Simulation summary

formula; space group; case; theory; remark; result; lab value
Ca5B3O9F; Cm; -; PBEsol0; -; calculated lowest direct bandgap 6.602 eV; -
CuAsO4; C2/m; -; HSE06+D3(BJ); -; calculated lowest direct bandgap 2.458 eV; -
NaAgTa2N4; P1; -; hybrid DFT (HSE06); -; calculated lowest direct bandgap 2.977 eV; -
Au2Ga2S3Te; C2; -; DD-RSH-CAM; -; calculated lowest direct bandgap 1.847 eV; -
HgZn4Te5; R3m; +2% uniaxial strain along [0001]; PBE0; -; calculated lowest direct bandgap 1.788 eV; -
Cu2SiSe3; Cc; +4.5% equibiaxial strain in (100), other strain components zero; hybrid DFT (HSE06); -; "calculated lowest direct bandgap 1.073 eV; median optical excitation energy 4.341 eV"; -
Zn2HgS2Te; I-4m2; -; DD-r2SCANH; -; calculated lowest direct bandgap 1.251 eV; -
YOI; R-3m; (0001) in-plane biaxial strain of -2.4%; r2SCAN+D3(BJ); -; calculated lowest direct bandgap 2.631 eV; -
O2BrF; Cc; under an applied pressure of 2 GPa; HSE06+D3; -; calculated lowest direct bandgap 4.258 eV; -
C16H11N3; P-1; under an applied pressure of 2 GPa; HSE06+D3; -; calculated lowest direct bandgap 2.418 eV; -
Cu2ZnSnSe4; I-42m; [110]–[001] shear strain: +4.5%; DFT (r2SCAN); doubtful: the gap is so narrow that the bands may be crossed or inverted; calculated lowest direct bandgap 0.043 eV; unstrained Cu2ZnSnSe4 (I-4): band gap 1.0 eV
C24H22N2O4; P-1; under an applied pressure of 1.5 GPa; DD-r2SCANH; -; calculated lowest direct bandgap 3.396 eV; -
Cd4OS3; Pmn21; +3% uniaxial strain along [100], other dimensions held; TM; -; calculated lowest direct bandgap 0.750 eV; -
Co2WSi3; P-4m2; -; hybrid DFT (HSE06); -; calculated lowest direct bandgap 0.856 eV; -
SrHF; P4/nmm; -; hybrid DFT (HSE06); -; calculated lowest direct bandgap 3.992 eV; -
NaSr2Ca2B3N6; Fmmm; -; LMBJ; -; calculated lowest direct bandgap 4.323 eV; -
N; P-1; at 1 GPa; vdW-DF-cx; -; calculated lowest direct bandgap 6.736 eV; N2 (Pa-3): optical gap 8.5 eV (film, 6 K, VUV absorption)
SrBi2O4; C2/m; -; r2SCAN+D3(BJ); -; calculated lowest direct bandgap 3.145 eV; -
Mg2ZnSe2Te; I-4m2; [100]–[001] shear strain: +1.12%; evGW@r2SCAN; -; calculated lowest direct bandgap 3.481 eV; -
ordered Mg0.25Cd0.75Se0.25Te0.75; P3m1; -; M06-SX; -; "calculated lowest direct bandgap 1.473 eV; hole effective mass (harmonic mean over directions) 0.308 m0"; -
AgInTe2; I-42d; +0.5% biaxial strain in the (100) plane; TASK; -; calculated lowest direct bandgap 1.060 eV; unstrained AgInTe2 (I-42d): smallest direct gap 1.12 eV (300 K, absorption)
Sr4N2HCl; R-3m; -; evGW0@r2SCAN; -; calculated lowest direct bandgap 2.995 eV; -
RhSeBr; P3m1; on the lattice of RhTeBr; DFT-LDA; -; calculated lowest direct bandgap 0.901 eV; -
YAlGeO5; Pbam; +4.5% biaxial strain in the (010) plane, other dimensions held; hybrid DFT (HSE06); -; calculated lowest direct bandgap 5.303 eV; -